First-principles data

Q: What does PBEsol give for HgZnS2 (space group R3m) (-1.6% biaxial strain in the (11-20) plane)?
A: The cell volume per atom is 21.9 Å³/atom.

Task: estimate the PBEsol result for ZnSiN2 (space group No. 156) (uniaxially strained by -0.5% along [0001]).
Answer: mean lateral strain ε_lat 0.104 %

Q: What does PBEsol give for tetragonal SrTiO3 (space group I4/mcm) (-1.5% uniaxial strain along [001])?
A: The conduction-band effective mass is 0.56 m0.
In the lab, unstrained SrTiO3 (I4/mcm) shows an electron mass of 1.5 m_e (single crystal, quantum oscillations).

Q: What does LDA give for Pb2Sn2S3Se (space group No. 160)?
A: The G_Hill is 35.99 GPa, the isotropic Young's modulus in the Voigt–Reuss–Hill (VRH) scheme is 90.44 GPa, the elastic stiffness constant C11 is 109.2 GPa, the elastic stiffness constant C12 is 31.16 GPa, the elastic stiffness constant C13 is 46.97 GPa and the elastic stiffness constant C33 is 88.42 GPa.

Q: What does LDA give for the titanium indium aluminum carbide Ti4InAlC2 (space group No. 187) (remark: doubtful: it includes the strain energy of another functional's geometry)?
A: The ΔEf is -0.76 eV per atom.

Task: estimate the PBEsol+D3(BJ) result for the cesium silver oxide CsAgO (space group No. 139) (initial symmetry I4/mmm) (remark: doubtful: it includes the strain energy of another functional's geometry).
Answer: ΔEf -0.79 eV per atom

Task: estimate the HSE03 result for In2GaP2As (space group No. 156).
Answer: computed band gap Eg 0.65 eV

Task: estimate the SevenNet-0 (machine-learned potential) result for InSbS3 (space group No. 12) (remark: doubtful: it includes the strain energy of another functional's geometry).
Answer: ΔEf -0.35 eV per atom

Task: estimate the PBE result for 8H-ZnS (space group No. 186).
Answer: conduction-band effective mass 0.18 m0
Experimentally, ZnS (F-43m) has an electron mass of 0.2 m_e (infrared cyclotron resonance in pulsed fields).

Q: What does PBE give for LiFeC2O6 (space group R32)?
A: The cell volume per atom is 10.1 Å³/atom.

Task: estimate the rev-vdW-DF2 result for B3N2As (space group Imm2).
Answer: cell volume per atom 8.3 Å³/atom

Task: estimate the PBE result for Ga2Al3P2As3 (space group No. 44) ((100) biaxial strain, ε = -2%).
Answer: conduction-band effective mass 0.35 m0

Q: What does PET-OMAD-S+D3(BJ) (machine-learned potential) give for the indium gallium sulfide InGaS2 (space group No. 160)?
A: The lowest ω_opt(Γ) (< 0 if imaginary) is 45.40 cm⁻¹.

Task: estimate the PBEsol result for BaSnN2C2S2Cl2 (space group No. 6).
Answer: minimum first-shell distance around Sn 2.580 Å and maximum distance from Sn to its first-shell neighbors 2.957 Å

Task: estimate the PBE result for Sr2TlAsI2 (space group No. 187) ((0001) biaxial strain, ε = +1.5%).
Answer: lowest ω_opt(Γ) (< 0 if imaginary) 30.08 cm⁻¹

Q: What does HSE06 give for Mg5S4Se (space group No. 119)?
A: The computed band gap Eg is 4.03 eV.

Q: What does r2SCAN give for Hf3NbN4 (space group Pm-3m)?
A: The ΔEf is -1.78 eV per atom.

Task: estimate the PBE result for the nickel molybdenum silicide Ni6MoSi6 (space group No. 191) ((0001) biaxial strain, ε = +1.2%).
Answer: cell length a 4.936 Å, c-axis lattice parameter 7.478 Å, mass density 6.491 g cm⁻³, mean nearest-neighbour distance 2.375 Å, minimum first-shell distance around Ni 2.349 Å and maximum distance from Ni to its first-shell neighbors 2.553 Å

Q: What does LDA give for an ultrathin sheet of HfSSe (remark: doubtful: the result may have an error that comes from the set-up or the analysis)?
A: The conduction-band effective mass is 0.62 m0.

Task: estimate the SevenNet-0 (machine-learned potential) result for the lithium tin fluoride Li2SnF6 (space group No. 162) (uniaxially strained by +1% along [11-20]).
Answer: cell volume per atom 11.4 Å³/atom

Task: estimate the GLLB-SC result for Sn4S5Se3 (space group P3m1) (+1% biaxial strain in the (0001) plane).
Answer: conduction-band effective mass 0.36 m0

Q: What does PBEsol give for GaNbO4 (space group C2/m) (+0.75% biaxial strain in the (010) plane)?
A: The cell volume per atom is 12.6 Å³/atom.
Experimentally, unstrained GaNbO4 (C2) has a volume of 12.59 Å³/atom (diffraction).

Q: What does LDA give for delta-WN ((0001) biaxial strain, ε = +1%) (remark: doubtful: the k-mesh, or the interpolation on it, may be too coarse)?
A: The DOS near EF (about ±0.2 eV) is 0.494 states/eV per atom.

Task: estimate the LDA result for the magnesium gallium aluminum oxide Mg2GaAl3O8 (space group No. 12) (remark: doubtful).
Answer: hole effective mass (harmonic mean over directions) 1.763 m0

Task: estimate the PBEsol result for the tungsten rhenium oxide WReO6 (space group No. 123) ((001) biaxial strain, ε = +0.75%).
Answer: DOS near EF (about ±0.2 eV) 0.170 states/eV per atom

Q: What does PET-MAD-S 1.6 (machine-learned potential) give for PbSiC2 (space group No. 156)?
A: The cell volume per atom is 14.2 Å³/atom.

Task: estimate the PET-OMAD-S (machine-learned potential) result for an ultrathin sheet of niobium selenide NbSe2.
Answer: lowest ω_opt(Γ) (< 0 if imaginary) 127.9 cm⁻¹

Task: estimate the PBEsol result for the molybdenum carbide MoC (space group No. 216).
Answer: mass density 7.168 g cm⁻³, mean nearest-neighbour distance 2.010 Å, cell length a 4.642 Å and mean bond length between the Mo site and its 4 nearest neighbours 2.010 Å
In experiments on MoC (hexagonal), the density is 9150 kg/m³.

Task: estimate the PET-OMat-S (machine-learned potential) result for intermetallic Fe3PtNi2 (space group No. 12) ((001) biaxial strain, ε = +1%).
Answer: E(ε) − E(0) 2.016 meV atom⁻¹ and avg. in-plane stress (+ = tension) 2.635 GPa

Q: What does PET-OMAD-S (machine-learned potential) give for CuAu-ordered CuInS2 (space group P-4m2) (+1% uniaxial strain along [100])?
A: The E(ε) − E(0) is 0.481 meV atom⁻¹ and the uniaxial stress σ (positive in tension) is 0.744 GPa.

Q: What does rev-vdW-DF2 give for the tungsten molybdenum titanium silicide W2MoTiSi5 (space group No. 8) (remark: doubtful: the average over energy may be far from the value at the Fermi level itself, and can even change the other way)?
A: The DOS near EF (about ±0.2 eV) is 0.156 states/eV per atom.

Task: estimate the PBE result for Fe2Ni (space group Cmmm).
Answer: ΔEf 0.01 eV per atom